K3TeH (Pm-3m): theory against experiment

### Lattice constant a
| source | value | notes |
|---|---|---|
| lab | 5.359 Å | powder X-ray diffraction |
| r2SCAN | 5.338 Å | calculated |
| PBEsol | 5.264 Å | calculated |
| HSE06 | 5.361 Å | calculated |